Simulation summary

ordered Sn0.25Ge0.25Si0.5O2 (space group Immm, no. 71), external pressure of 3 GPa; mBJ; me*: 0.37 m_e
MoSTe (space group P3m1, no. 156), (0001) biaxial strain, ε = +1.5%; rev-vdW-DF2; unit-cell edge length a: 3.408 Å; c-axis length: 26.22 Å; ρ: 6.436 g/cm^3; average nearest-neighbour interatomic distance: 2.567 Å; shortest S–neighbor distance in the first coordination shell: 2.442 Å; longest center-to-vertex distance in the S coordination polyhedron: 2.469 Å
VRhCd2 (space group Fm-3m); MACE-MPA-0 (machine-learned potential); formation enthalpy: 0.12 eV atom⁻¹
TlI, sheet; PBEsol; hole eff. mass (directional harmonic avg.): 0.280 m_e
Sb (space group Pm-3m), at 0.5 GPa; LAK; V/N: 31.2 Å^3/atom [measured: Sb (Pm-3m) at ambient pressure: volume = 31.55 Å³/atom (diffraction)]
ordered Zr0.5Hf0.5C (space group Pmmn, no. 59), lattice fixed to that of ZrTiC2; optB88-vdW; electronic density of states near the Fermi level (within about 0.2 eV): 0.134 states/eV per atom
W2SSeTe2 (space group P3m1), -1.5% biaxial strain in the (0001) plane; r2SCAN+D3(BJ); unit-cell edge length a: 3.328 Å; c-axis length: 13.55 Å; ρ: 9.378 g/cm^3; average nearest-neighbour interatomic distance: 2.552 Å; shortest Te–neighbor distance in the first coordination shell: 2.698 Å; longest center-to-vertex distance in the Te coordination polyhedron: 2.705 Å
Ni3Co3Mo2 (space group P4mm, no. 99), lattice fixed to that of Fe2Co3Ni3; PBE; electronic density of states near the Fermi level (within about 0.2 eV): 1.140 states/eV per atom
Ti2WHfO8 (space group Cm, no. 8); MACE-MPA-0 (machine-learned potential); GH: 42.24 GPa; VRH Young's modulus: 115.5 GPa; Poisson's ratio νH in the Hill approximation: 0.367; polycrystalline longitudinal elastic wave velocity vl: 5.802 km s⁻¹; polycrystalline transverse sound velocity: 2.658 km s⁻¹; θD from the mean sound velocity: 373.9 K
ScN (space group P63/mmc, no. 194); LDA (remark: doubtful: the gap is so narrow that the bands may be inverted); me*: 0.31 m_e
RuO4 (space group C2/c, no. 15), (100) biaxial strain, ε = +1.5%; HSEsol; calculated band-gap energy: 3.51 eV
ordered Si0.5Ge2.5N4 (space group Cc, no. 9), (001) biaxial strain, ε = -0.8%; PBEsol; longest center-to-vertex distance in the Si coordination polyhedron: 1.748 Å; out-of-plane strain normal to (001): 0.523 %
Cs2Se3 (space group Cmc21, no. 36); PBEsol; me*: 0.49 m_e
CuCo (space group Pmm2, no. 25); PET-OMat-S (machine-learned potential); V/N: 11.3 Å^3/atom
ordered Na0.5Li0.5PF6 (space group R-3m, no. 166); SevenNet-0 (machine-learned potential); formation enthalpy: -2.68 eV atom⁻¹
HfN (space group P63/mmc, no. 194), (0001) biaxial strain, ε = -1%; PBE; unit-cell edge length a: 3.119 Å; c-axis length: 5.462 Å; ρ: 13.90 g/cm^3; average nearest-neighbour interatomic distance: 2.260 Å; shortest Hf–neighbor distance in the first coordination shell: 2.260 Å; longest center-to-vertex distance in the Hf coordination polyhedron: 2.260 Å [measured: unstrained HfN (Fm-3m): density = 13.8 g/cm³]